Simulation summary

compound & symmetry & case & expt. & method & remark & result \\
\hline
ZrS₃ & Cmcm & at a pressure of 3 GPa & ZrS3 (P21/m) at ambient pressure: hole mass 0.87 m_e (along b, nano-ARPES) & rev-vdW-DF2 & doubtful & hole mass (harmonic mean over directions) 1.533 m_e \\
Ga₃AgAsPSe₂ & P2 & ordered P2 structure & - & r²SCAN & - & hole mass (harmonic mean over directions) 0.226 m_e; energy relative to the Pmm2 order -1.676 meV/atom \\